First-principles data

CrO3 (Cmcm) / r²SCAN+rVV10 (remark: without LO-TO splitting) / highest phonon wavenumber at q = 0 (without LO–TO splitting) 1063 cm⁻¹
PrNi2Ge2 (I4/mmm) / r²SCAN, at 300 K with vibrations / vibrationally corrected r²SCAN volume at 300 K 17.10 Å³/atom; vs observed: volume 16.77 Å³/atom (diffraction)
Na2BiSb (sodium bismuth antimonide) (Fm-3m, no. 225) / r²SCAN / crystal density 5.82 g/cm3 / formation energy with respect to competing phases 137 meV per atom / atomization energy per atom 2.03 eV per atom / electronic density of states at the Fermi level N(E_F) 0.39 per eV per atom
La2(CN2)NCl (Cmmm, no. 65) / r²SCAN / ε(0) 16.3
LiRuCuSi (lithium ruthenium copper silicide) (P4/nmm, no. 129) / PBEsol / cell volume per atom 11.8 Å³/atom
Sc3SnB (Pm-3m) / r²SCAN+rVV10 / width of the energy window where the principal components of Re ε differ in sign 0.00 eV / CIELAB chroma 5 / CIELAB lightness 73 / CIE a* 1 / b* component in CIE L*a*b* color space -4 / minimum plasma energy over polarizations 1.61 eV
purple plague (gold dialuminide) (Fm-3m, no. 225) / LDA / formation energy from the elements -0.50 eV per atom; vs observed: formation enthalpy -30.2 kcal/mol (298 K)
NaLaMgH6 (P3m1) / HSE06 / calculated smallest direct band-gap energy E_g,dir 3.79 eV